tetragonal RhLiO₂ (#141); HSE06; theoretical band gap: 1.1 eV
AgAlTe2 (I-42d); HSE06; theoretical band gap: 2.1 eV [observed: band gap 2.27 eV (chalcopyrite, direct)]
pyrochlore-type TiPbO₃; HSE06; theoretical band gap: 0.0 eV
KNb3O6(SeO3)2 (R-3m); HSE06+D3; theoretical band gap: 4.4 eV
trigonal Sr₂H₃Br (#164); HSE06; theoretical band gap: 3.0 eV
rhombohedral AlTlF₆ (#148); HSE06; theoretical band gap: 5.1 eV
rhombohedral AlLiO₂ (#166); GW (G₀W₀@r²SCAN); theoretical band gap: 9.8 eV
monoclinic BiPbCsF₆ (#11); r2SCAN; theoretical band gap: 5.1 eV
tetragonal GaZn₂AgSe₄ (#121); HSE06; theoretical band gap: 1.9 eV
trigonal ScHoCF₂ (#156); HSE06 (remark: 4f levels left out); theoretical band gap: 2.0 eV
hexagonal ZnPdRa (#194); r2SCAN; theoretical band gap: 0.0 eV
rhombohedral Sc₂CuTlSe₄ (#160); HSE06; theoretical band gap: 1.3 eV
Ba3SrO4 (R-3m); HSE06; theoretical band gap: 3.6 eV
trigonal Nb₆Mg₃O₉F₂ (#164); HSE06 with spin-orbit coupling; theoretical band gap: 0.0 eV
cubic ordered Cs₀.₇₅Rb₀.₂₅H (#229); HSE06; theoretical band gap: 3.1 eV
trigonal TiTl₂F₆ (#164); DD-r²SCANH with spin-orbit coupling; theoretical band gap: 6.6 eV
monoclinic Ca₉Sr₂O₁₁ (#12), start: r²SCAN; GW (G₀W₀@r²SCAN); theoretical band gap: 6.2 eV
tetragonal ZrLuSb (#139); r²SCAN+rVV10; theoretical band gap: 0.0 eV
orthorhombic GaTeI (#31); HSE06; theoretical band gap: 2.2 eV
orthorhombic RhTaTe₄ (#31); r²SCAN+rVV10; theoretical band gap: 0.0 eV
tetragonal IrRuCaSi₂ (#119); r2SCAN; theoretical band gap: 0.0 eV
ReAl12 (Im-3); r2SCAN; theoretical band gap: 0.0 eV
tetragonal Rb₂CF₆ (#81); HSE06; theoretical band gap: 6.9 eV
cubic BiNiTb (#216); r2SCAN (remark: 4f levels left out); theoretical band gap: 0.3 eV
trigonal PbLi₂F₆ (#162); HSE06; theoretical band gap: 5.3 eV
BaAgP (P63/mmc); r2SCAN; theoretical band gap: 0.4 eV
orthorhombic GaRbH₂ (#63); HSE06; theoretical band gap: 1.6 eV
rock-salt AgF (#225); HSE06; theoretical band gap: 1.4 eV [observed: band gap 2.8 eV (4.8 K)]
LuScO2Cl2 (P2/m); DD-r²SCANH with spin-orbit coupling; theoretical band gap: 6.8 eV
rhombohedral Al₂MgSiO₆ (#146); HSE06; theoretical band gap: 7.8 eV
tetragonal Ga₁₀ScLu₅O₂₄ (#120); HSE06; theoretical band gap: 5.2 eV
rhombohedral Hg₃B₂O₆ (#167); HSE06; theoretical band gap: 4.1 eV